Calculated properties

r2SCAN gives TiReTc in P-3m1 a chroma C* of 3, a CIELAB L* of 83, a CIELAB red–green component of -1, a b* of 3, a minimum plasma frequency over polarization directions of 4.63 eV and a solar absorption efficiency of a flat surface of 34 %.
PBEsol with the coupling to phonons predicts that CaBeSi in P6̄m2 has an electronic heat capacity coefficient γ_el of 3.87 mJ/(mol K²).
optB86b-vdW predicts that LuZrO₃Cl in P4/nmm has a formation energy from the elements of -3.39 eV/atom.
r2SCAN+rVV10 gives RbSCN in Cm a theoretical direct band gap of 4.62 eV.
r2SCAN gives Sr(IO₃)₂ in P2₁ (remark: without LO-TO splitting) a highest-frequency Γ mode without LO–TO splitting of 833 cm^-1.
r2SCAN gives Sr2YSbO6 in R-3 a hole effective mass in the heaviest direction of 3.57 m_0, an energy separation to the next band at the valence band maximum of 0.69 eV, a smallest splitting between the lowest and next conduction bands near the conduction band minimum of 1.45 eV and a smallest separation ΔE_min to the next band for near-edge hole states of 0.12 eV.
r2SCAN gives TaC in R3̄m an average volume per atom of 11.1 Å³ per atom. In the lab, TaC (Fm-3m) shows a volume of 11.04 Å³/atom (diffraction).
r2SCAN predicts that TiVSiC in P3̄m1 has a solar absorption efficiency of a flat surface of 46 %, a −Re(ε)/Im(ε) at a wavelength of 633 nm of 0.00, a reflectivity R(λ = 633 nm) of 50 %, a visible light transmission (VLT) at 10 nm film thickness of 27 % and a polarised reflectance contrast ΔR at 633 nm of 7 points.
r2SCAN gives NbS₂F₂ in P1̄ a magnetization M of 0.00 μB per atom.
HSE06 gives RbKPt in F4̄3m a theoretical direct band gap of 2.44 eV.
r2SCAN predicts that Zr₂VSb in I4̄2m (no spin) has an average volume per atom of 20.5 Å³ per atom.
HSE06 predicts that BiSbCl4 in I4 has a theoretical direct band gap of 0.91 eV.